Simulation summary

TiNi2Sn in Fm-3m / DFT-PBEsol / volume per atom: 14 Å^3/atom [measured: volume = 14.11 Å³/atom (diffraction)]
GaSbN2 in P3m1, at 0.5 GPa / vdW-DF2 (remark: without LO-TO splitting) / highest Γ-point phonon frequency: 549 cm⁻¹
Ge3S4Se2 in P-3m1, on the lattice of Sn3S4Se2 / PBE+D3(BJ) / mean nearest-neighbour (NN) spacing: 2.554 Å / Ge-site bond length averaged over the 6 nearest neighbours: 2.554 Å
GaInAsSb in #160, under uniaxial strain of +4.5% in the [0001] direction / SevenNet-0 (machine-learned potential) / lowest optical phonon frequency at Γ (imaginary shown as negative): 49.02 cm⁻¹
ordered AlAs0.75Sb0.25 in #8 / DFT-PBEsol / bulk modulus: 66 GPa
Eu3CoSi2Ge in #12 / PBE+U / magnetic moment: 3.1 μ_B/atom
cubic perovskite KMgF3 in Pm-3m / SevenNet-l3i5+D3(BJ) (machine-learned potential) (remark: without LO-TO splitting) / highest Γ-point phonon frequency: 457 cm⁻¹ [measured: highest zone-centre phonon = 498 cm⁻¹ (cubic perovskite, highest of three infrared-active f1u modes, infrared absorption)]
Sc3P2 in P4/m / DFT-r2SCAN / computed band gap Eg: 0.0 eV
GeBi4Te7 in P-3m1, -1.5% uniaxial strain along [0001] / rev-vdW-DF2 / E_strain: 0.859 meV atom⁻¹ / uniaxial tensile stress (negative in compression): -0.453 GPa
Ba2CaTi3O9 in P4/mmm / DFT-PBE / E_form: -3.1 eV/atom
PbAlSiH in #156, constrained to the BaAlSiH lattice / optB88-vdW / N(EF): 0.151 states/eV per atom / avg. Fermi velocity vF: 4.870 10⁵ m/s
Ge2InGaTe5 in #156, 3 GPa / rVV10 / N(EF): 0.383 states/eV per atom
nickel(II) oxide, 2D slab, uniaxially strained in-plane by +1.2%, normal to a shortest lattice vector / RPBE / average DOS within approximately ±0.2 eV of the Fermi level: 0.628 states/eV per atom / spin polarization near the Fermi level: -49.85 % / largest local spin magnetic moment μ_spin: 1.029 Bohr magnetons / E_strain: 1.349 meV atom⁻¹ / uniaxial stress (tension positive): 0.944 N/m
Ta2NbN3 in #174, +0.5% isotropic strain within the (10-10) plane / PET-OMAD-S (machine-learned potential) / E_strain: 0.895 meV atom⁻¹ / half-trace of the in-plane stress tensor (compression negative): 2.637 GPa
Al2O3 in Fdd2 / PET-OMat-S (machine-learned potential) / bulk modulus: 193 GPa [measured: Al2O3 (R-3c): bulk modulus = 253.5 GPa (295 K, Voigt-Reuss-Hill average of measured elastic constants)]
CdZn2S2Se in #119, under uniaxial strain of +2% in the [100] direction / CHGNet 0.3.0 (machine-learned potential) / volume per atom: 23 Å^3/atom
BeSc2P2S in P-6m2, at 1.5 GPa / PBE0 / computed lowest direct band-gap energy E_dir: 2.619 eV
rutile-type nickel(II) fluoride, +0.8% isotropic strain within the (001) plane / DFT-HSE06 / computed lowest direct band-gap energy E_dir: 5.958 eV / largest local spin magnetic moment μ_spin: 1.781 Bohr magnetons [measured: unstrained NiF2 (P42/mnm): band gap = 9.0 eV; unstrained NiF2 (tetragonal, P42/mnm): ordered moment = 2 μB (for Ni, 23 K)]
Na2AlBC2 in #187, 6 GPa / DFT-PBEsol / ΔV/V: -6.643 %
palladium in #225 / RPBE / average DOS within approximately ±0.2 eV of the Fermi level: 2.227 states/eV per atom / avg. Fermi velocity vF: 2.746 10⁵ m/s
quartz (silica) in #154 / DFT-r2SCAN (remark: without LO-TO splitting) / highest Γ-point phonon frequency: 1163 cm⁻¹ [measured: highest zone-centre phonon = 1157 cm⁻¹ (1.5 K, infrared reflectivity fit)]
La2PbHfO6 in R-3 / DFT-PBEsol / E_form: -3.0 eV/atom
rock-salt lithium bromide, 6 GPa / PW91 / computed lowest direct band-gap energy E_dir: 5.721 eV [measured: LiBr (NaCl structure, Fm-3m) at ambient pressure: band gap = 7.6 eV]
TaW2MoS8 in Pmm2 / r2SCAN+rVV10 / volume per atom: 18 Å^3/atom